DFT results

| formula | space group | case | functional | remark | result | experiment |
|---|---|---|---|---|---|---|
| tetragonal WMgSr2O6 | I4/m | - | PET-OMat-S (machine-learned potential) | without LO-TO splitting | highest zone-center phonon frequency 811 cm-1 | highest zone-centre phonon = 857 cm⁻¹ (powder, Raman) |
| Fe2GaSb | Pmn21 | - | PBEsol | - | net magnetic moment 0.9 μB/atom | - |
| B2AlP2Sb | P3m1 | - | PBE | - | volume 17 Å³/atom | - |
| Bi4S3Te3 | R3m | -1% uniaxial strain along [1-100] | PBE+D3(BJ) | - | volume 29 Å³/atom | - |
| Sr3Fe4Ni2Ge6 | Immm | - | PBE | - | net magnetic moment 0.0 μB/atom | - |
| rhombohedral ordered Si0.5Ge0.5 | R3 | - | GFN1-xTB (tight binding) | - | bulk modulus 77 GPa | - |
| trigonal GeSn2 | P-3m1 | at a pressure of 4.5 GPa | r2SCAN | - | density of states within about 0.2 eV of the Fermi level 0.043 states/eV per atom | - |
| Li2GeMoO6 | R-3 | +4.5% shear strain between [11-20] and [1-100] | HSE06@PBE | - | calculated smallest direct gap 4.289 eV | - |
| orthorhombic BiGa4As2Sb | Pmm2 | - | PET-OMat-S (machine-learned potential) | without LO-TO splitting | highest zone-center phonon frequency 224 cm-1 | - |
| α-Fe2O3 | R-3c | +3% biaxial strain in the (0001) plane | r2SCAN | - | net magnetic moment 0.0 μB/atom | unstrained Fe2O3 (α (hematite), R-3c): saturation moment per atom = 0.002 μB (in a saturating field, along perpendicular to [111], weak ferromagnetic moment of canted antiferromagnet) |
| tetragonal TiBaO3 | P4mm | biaxial ε∥ = +3%, (110) plane | MACE-MPA-0+D3(BJ) (machine-learned potential) | without LO-TO splitting | highest zone-center phonon frequency 568 cm-1 | unstrained TiBaO3 (tetragonal perovskite, P4mm): highest zone-centre phonon = 520 cm⁻¹ (powder, 300 K, Raman spectroscopy) |
| BiSbSe3 | - | nanosheet, isotropic in-plane strain of +1.2% | r2SCAN | - | energy relative to the unstrained cell 2.199 meV/atom; mean in-plane stress, positive in tension 1.064 N/m | - |